Calculated properties

Mg7Sn [P-6m2] / MACE-MPA-0 (machine-learned potential) / volume 23 Å³ per atom
Hf11Ru intermetallic [Immm] / r2SCAN / volume 21 Å³ per atom
In4B2N4AsP [Cm] / r2SCAN+D3(BJ)-ATM / volume 14 Å³ per atom
aluminum molybdenum nitride (AlMoN2) [P-3m1] / r2SCAN / volume 9 Å³ per atom
Ir3CuAl3 intermetallic [R3m], -3.6% biaxial strain parallel to (10-10) / r2SCAN / volume 13 Å³ per atom
MgLi2SiS2Se2 [Pm], Pm configuration, 50% heteroatomic pairs / PET-MAD-S 1.6 (machine-learned potential) / volume 22 Å³ per atom
ZnIn3AsSe4 [P1] / r2SCAN / volume 28 Å³ per atom
Ni7Mg intermetallic [Fm-3m] / TM / volume 11 Å³ per atom
barium scandium gold telluride (BaScAuTe3) [Cmcm], -0.8% biaxial strain parallel to (001) / HSE06 / volume 30 Å³ per atom
LiAgCu4Ga2S8 [Amm2], +1% biaxial strain parallel to (010) / PET-OMAD-S (machine-learned potential) / volume 19 Å³ per atom
K2Li4SbAs [Pmm2], +1.5% biaxial strain parallel to (001) / PBEsol / volume 25 Å³ per atom
W2Mo2NbCrC6 [Cm], -1.2% biaxial strain in the (001) plane / PBEsol / volume 10 Å³ per atom
ferroelectric LiNbO3 / PBEsol / volume 11 Å³ per atom; vs observed: volume 10.62 Å³/atom (300 K, diffraction)
Co4Cu5Ni intermetallic [P2/m] / PET-OMat-S (machine-learned potential) / volume 11 Å³ per atom
barium strontium silicide (BaSrSi4) [P2/m] / SevenNet-0 (machine-learned potential) / volume 25 Å³ per atom
cubic TiS2, +1% biaxial strain parallel to (110) / PET-OMAD-S+D3(BJ) (machine-learned potential) / volume 18 Å³ per atom; vs observed: unstrained TiS2 (C2/m): volume 39.12 Å³/atom (diffraction)
rhombohedral BiAlO3 [R3c], +1% biaxial strain in the (11-20) plane / HSE06 / volume 11 Å³ per atom
C40 WAl2, at a pressure of 4 GPa / LAK / volume 15 Å³ per atom
LiPS [P2_1/m] / LDA / volume 18 Å³ per atom
C2H6N4Se2 [P2_1/c] / HSE06+D3(BJ) / volume 11 Å³ per atom
Y2Zn2In [P4/mbm] / PBEsol / volume 22 Å³ per atom
SeO2 [Cc] / LDA / volume 13 Å³ per atom; vs observed: SeO2 (P42/mbc): volume 14.58 Å³/atom (139 K, diffraction)
Ag7Cu3 [C2/m] / r2SCAN / volume 16 Å³ per atom
BaIrIn2 intermetallic [Cmcm], at a pressure of 1 GPa / PBEsol / volume 25 Å³ per atom; vs observed: BaIrIn2 (Cmcm) at ambient pressure: volume 25.71 Å³/atom (diffraction)
Au6In5Bi [R32], +1.5% uniaxial strain along [1-100] / PET-OMAD-S (machine-learned potential) / volume 23 Å³ per atom
In2AlPAs2 [P3m1], at a pressure of 3 GPa / SCAN / volume 24 Å³ per atom
Zr2Sn2S7Se [Cm] / r2SCAN / volume 24 Å³ per atom
Pb5SnS3Te3 [P3m1], under uniaxial strain of +2.4% in the [0001] direction / r2SCAN / volume 30 Å³ per atom
Nb2CSe2 [R-3m] / r2SCAN+D3(BJ) / volume 17 Å³ per atom
Hf2Cu2AlSiAs2 [P-4m2] / PET-OMat-S (machine-learned potential) / volume 16 Å³ per atom
indium aluminum telluride (InAlTe2) [Cm] / PBEsol / volume 29 Å³ per atom
MgScZn intermetallic [P4/nmm] / PET-OMat-S (machine-learned potential) / volume 20 Å³ per atom